crystal  space group  case  method  result  measured
BaSeO4  Pnma, no. 62  -  r2SCAN  electronic permittivity by r2SCAN 2.98  -
Ca5Sn2As6  Pbam, no. 55  -  r2SCAN+rVV10  lattice thermal conductivity along a at 300 K by the Boltzmann equation in r2SCAN 1.04 W/(m K); lattice thermal conductivity along b at 300 K by the Boltzmann equation in r2SCAN 0.81 W/(m K); lattice thermal conductivity along c at 300 K by the Boltzmann equation in r2SCAN 2.08 W/(m K); free path beyond which half of the heat is carried at 300 K by the Boltzmann equation in r2SCAN 10.5 nm; mean lattice thermal conductivity with one isotope of each element at 300 K by the Boltzmann equation in r2SCAN 1.32 W/(m K); share of the heat-carrying phonons' scattering that is by four-phonon collisions at 300 K by the Boltzmann equation in r2SCAN 8.7 %  -
Bi4Ga2S9  P-3c1, no. 165  -  strained cells' levels (r2SCAN, without spin-orbit coupling)  holes' deformation potential 1.9 eV  -
α-SnWO4  -  -  r2SCAN, of the electrons alone, at long wavelengths  birefringence 0.248; refractive index 2.529  -
Ga2GeSe  I-42d, no. 122  temperature: 600, bands: hse06, doping: 20  r2SCAN's bands fitted to HSE06's (with spin-orbit coupling)  band gap of the bands used, in HSE06 with spin-orbit coupling, negative for an overlap 1.22 eV  -
Mg2CdS3  Fdd2  -  HSE06  calculated least direct gap 3.61 eV  -
CsYZnTe3  Cmcm, no. 63  -  r2SCAN+rVV10  lattice thermal conductivity along a at 300 K by the Boltzmann equation in r2SCAN 1.95 W/(m K); lattice thermal conductivity along b at 300 K by the Boltzmann equation in r2SCAN 0.55 W/(m K); lattice thermal conductivity along c at 300 K by the Boltzmann equation in r2SCAN 1.23 W/(m K); free path beyond which half of the heat is carried at 300 K by the Boltzmann equation in r2SCAN 11.7 nm; mean lattice thermal conductivity with one isotope of each element at 300 K by the Boltzmann equation in r2SCAN 1.25 W/(m K); share of the heat-carrying phonons' scattering that is by four-phonon collisions at 300 K by the Boltzmann equation in r2SCAN 11.6 %  -
ZrB12  Fm-3m, no. 225  -  r2SCAN  bulk modulus 239 GPa  bulk modulus = 234 GPa (from elastic constants measured at low temperature)